Q: What does DFT-r2SCAN give for LuGaO3 (P63cm) (remark: no self-trapped carrier was found)?
A: The self-trapping energy of the electron polaron is 0.00 eV.

Task: estimate the DFT-r2SCAN result for the (170) surface of YNiIn2 (Cmcm) (no spin).
Answer: γ_surf 1.1 J m⁻²

Task: estimate the r2SCAN+D4 result for Bi₃SbS₆ (P2₁/m).
Answer: formation energy per atom -0.4 eV/atom

Q: What does r2SCANh give for LiBa₈Zn₇As₈F₈ (I-4m2)?
A: The volumetric mass density is 5.60 g/cm3 and the energy relative to competing phases is 10 meV atom⁻¹.

Q: What does r2SCAN+D4 give for YInSe₃ (R3m)?
A: The compression modulus is 33 GPa.

Task: estimate the r2SCAN+rVV10 result for NaAg3TiSe4 (P-43m).
Answer: net spin moment 0.0 μB per atom

Task: estimate the r2SCAN+rVV10 result for AuTeSe (P2/c).
Answer: volumetric mass density 9.02 g/cm3, energy relative to competing phases 41 meV atom⁻¹, cohesive energy Ec 3.06 eV/atom and density of states at the Fermi level 0.20 per eV per atom

Experimentally, CaGeO3 (perovskite, Pnma) has a density of 5.17 g/cm³.
Q: What does DFT-r2SCAN give for CaGeO3 (Cmcm)?
A: The volumetric mass density is 5.13 g/cm3, the energy relative to competing phases is 99 meV atom⁻¹ and the cohesive energy Ec is 5.31 eV/atom.

Task: estimate the r2SCAN+rVV10 result for Sn₂(BF₄)F₃ (Pnma).
Answer: calculated min. direct gap 4.72 eV

When CuGaSe2 (I-42d) is measured, the volume is 21.76 Å³/atom (293 K, diffraction).
Task: estimate the DFT-HSE06 result for CuGaSe₂ (P-4m2).
Answer: volume per atom 22 Å³ per atom

Q: What does DFT-r2SCAN give for NaBa₄Al₂B₈O₁₈Br₃ (P4₂nm)?
A: The net spin moment is 0.0 μB per atom.

Q: What does DFT-r2SCAN give for Pt₂Ag₃ (R-3m)?
A: The volumetric mass density is 14.65 g/cm3, the energy relative to competing phases is 1 meV atom⁻¹, the cohesive energy Ec is 4.06 eV/atom and the density of states at the Fermi level is 0.37 per eV per atom.

Q: What does DFT-r2SCAN give for interstitial He (Heᵢ) in VMoC (P3m1)?
A: The E_bind (single He interstitial) is -3.96 eV, the relaxation volume of one He interstitial is 5.4 Å3 and the change in total magnetic moment of the cell on adding one He atom is 0.00 Bohr magnetons.

Q: What does the study of a defect (r2SCAN+rVV10, against HSE06's band edges) give for interstitial Fe in AgZnInSe3 (Cm)?
A: The mid-gap defect formation energy in the most favourable chemical-potential limit is 2.19 eV and the formation energy of the interstitial with the Fermi level at midgap, referenced to the pure element is 1.91 eV.

Task: estimate the DFT-HSE06 result for Mg2HgS3 (Cmc21).
Answer: net spin moment 0.0 μB per atom

Q: What does DFT-r2SCAN give for Zr₆P₂O (C2/m)?
A: The net spin moment is 0.0 μB per atom.

Q: What does DFT-r2SCAN give for interstitial Be (Beᵢ) in Hf₁₁N₁₂ (P-1)?
A: The E_bind (single Be interstitial) is -1.14 eV, the relaxation volume of one Be interstitial is -0.1 Å3 and the change in total magnetic moment of the cell on adding one Be atom is 0.00 Bohr magnetons.

Q: What does DFT-HSE06 give for Ba3CaNb2O9 (P-3m1)?
A: The calculated Eg is 4.3 eV.

Task: estimate the r2SCAN+rVV10 result for ZnGa₂SiAs₄ (I-42m).
Answer: volumetric mass density 5.06 g/cm3, energy relative to competing phases 1 meV atom⁻¹ and cohesive energy Ec 3.45 eV/atom

Q: What does DFT-r2SCAN give for delta′-Ti₂N (I4₁/amd) (remark: −3.46 eV on another face)?
A: The DFT-r2SCAN CO adsorption energy is -4.565 eV.

Q: What does r2SCAN+rVV10 give for Sr5In2Bi6 (Pbam)?
A: The formation energy per atom is -0.9 eV/atom.

Task: estimate the DFT-HSE06 result for Mg3Al9O15N (Pm).
Answer: calculated min. direct gap 5.83 eV

Q: What does r2SCAN+U give for SrV₁₀O₁₅ (Cmce)?
A: The volumetric mass density is 5.00 g/cm3 and the energy relative to competing phases is -19 meV atom⁻¹.

Q: What does r2SCAN, harmonic give for Sr₃Al₂O₆ (R-3m)?
A: The minimum optical phonon frequency at q = 0 (r2SCAN, imaginary given as negative) is -94 cm^-1, the highest zone-centre mode frequency from r²SCAN, neglecting LO–TO splitting is 918 cm^-1, the ω_min at cell-doubling q-points (r2SCAN, negative if imaginary) is -140 cm^-1, the largest imaginary phonon frequency (r2SCAN, given as negative, 0 if none) is -140 cm^-1 and the highest frequency in the r²SCAN phonon dispersion is 945 cm^-1.